Computed values

| Formula | Space group | Theory | Result | experiment |
|---|---|---|---|---|
| RbCu$_4$PoS$_2$ | P4/mmm, No. 123 | DFT (r2SCAN) | calculated density 6.32 g/cc; ΔE vs. competing phases 26 meV per atom; cohesive energy E$_c$ 3.48 eV/atom; D(E$_F$) 0.14 per eV per atom | - |
| B$_2$TeO$_6$ | P2$_1$/c, No. 14 | DFT (r2SCAN) | net spin moment 0.00 μB per atom | - |
| Cs$_2$SnTe$_5$ | I4/mcm, No. 140 | DFT (r2SCAN) | calculated density 5.12 g/cc; ΔE vs. competing phases 1 meV per atom; cohesive energy E$_c$ 2.68 eV/atom | - |
| hexagonal K2SiF6 | P63mc | DFT (r2SCAN) | ΔH$_f$ -3.42 eV/atom | K2SiF6 (Fm-3m): formation enthalpy = -2956 kJ/mol (298 K) |
| YSbSe | I4/mmm, No. 139 | DFT-PBEsol | ΔH$_f$ -1.37 eV/atom | - |
| chalcopyrite-type zinc germanium phosphide | - | DFT (r2SCAN) | calculated density 4.17 g/cc; ΔE vs. competing phases -42 meV per atom; cohesive energy E$_c$ 3.32 eV/atom | density = 4.17 g/cm³ (chalcopyrite) |
| Ba$_2$CaHg | P4/mmm, No. 123 | r²SCAN, for the best-conducting or the mean polarisation | lowest plasmon energy (best-conducting or mean polarization) 3.76 eV | - |
| Sc$_2$ZrS$_4$ | Cmmm, No. 65 | DFT (r2SCAN) | r2SCAN logarithmically averaged phonon energy ħω_log 17.7 meV; r2SCAN London penetration depth λ$_L$ in the clean limit 59 nm; clean-limit coherence length (r2SCAN) 174 nm; r2SCAN superconducting gap anisotropy on the Fermi surface 84 %; λ⟨ω²⟩ (r2SCAN) 280 meV² | - |
| Sc$_3$Ti$_2$N$_5$ | I4/mmm, No. 139 | DFT (r2SCAN) | room-temperature resistivity 52.5 μΩ-cm | - |
| Ca$_2$LaPd | Pnma, No. 62 | DFT (r2SCAN) | current spin polarization P (majority minus minority) -1 %; ω$_p$,min over all directions 1.66 eV; largest principal plasma frequency 1.84 eV; resistivity–mean free path product 34.0 10⁻¹⁶ Ω m²; resistivity × electron MFP, best axis 30.2 10⁻¹⁶ Ω m²; highest ρλ among the transport axes 40.2 10⁻¹⁶ Ω m² | - |
| AgBr | P4/nmm | vdW-DF-cx | ΔH$_f$ -0.23 eV/atom | AgBr (Fm-3m): formation enthalpy = -100.37 kJ/mol (298 K) |
| Si$_3$AsP$_2$Cl$_3$ | P31m, No. 157 | DFT (r2SCAN) | hole effective mass in the heaviest direction 3.05 m_e; hole DOS mass 2.86 m_e; VB1–VB2 splitting at the VBM 0.00 eV; closest approach in energy of the top valence band to the next lower band around the VBM 0.00 eV; limited electron DOS mass 1.99 m_e | - |
| Li$_4$Zn$_3$Si | P$\bar{6}$m2, No. 187 | r²SCAN+rVV10 | cell volume per atom 16.0 Å^3/atom | - |
| LuScSe$_3$ | R$\bar{3}$, No. 148 | optB88-vdW | cell volume per atom 25.8 Å^3/atom | - |
| Zr5CuPb3 | P63/mcm | a learned potential, quasi-harmonic to first order, on a structure that the potential relaxed and DFT didn't | coefficient of linear thermal expansion parallel to c at 300 K (machine learning force field) 14.4 ppm/K | - |
| KSn$_2$Sb$_2$ | R$\bar{3}$m, No. 166 | PBEsol with the coupling to phonons | electronic heat capacity coefficient γ$_{el}$ 12.31 mJ/(mol K²) | - |
| indium(III) selenide (In$_2$Se$_3$) | P2$_1$/m, No. 11 | DFT (r2SCAN) | cell volume per atom 29.0 Å^3/atom | In2Se3 (R-3m): volume = 27.85 Å³/atom (diffraction) |
| LiNi$_2$P$_2$ | I4/mmm, No. 139 | phonons alone in PBEsol, at 300 K | electron λ$_{mfp}$(300 K) 7.0 nm | - |
| Sc$_2$InC | P6$_3$/mmc, No. 194 | DFT (r2SCAN) | calculated density 4.85 g/cc; cohesive energy E$_c$ 5.20 eV/atom; D(E$_F$) 0.26 per eV per atom | - |
| Pa$_7$Fe | Cmcm, No. 63 | DFT (r2SCAN) | ΔH$_f$ 0.02 eV/atom | - |
| potassium borohydride (KBH$_4$) | P6$_3$mc, No. 186 | DFT (r2SCAN) | net spin moment 0.00 μB per atom | - |
| AuAlTe$_2$ | Ibam, No. 72 | GLLB-SC | electronic band gap (DFT, GLLB-SC) 2.46 eV | - |
| ordered Zr$_{0.5}$Ti$_{0.5}$Te$_2$ | P$\bar{3}$m1, No. 164 | r²SCAN+D4 | net spin moment 0.00 μB per atom | - |
| Cs4TeO5 | I4 | hybrid DFT (HSE06) | cell volume per atom 24.5 Å^3/atom | - |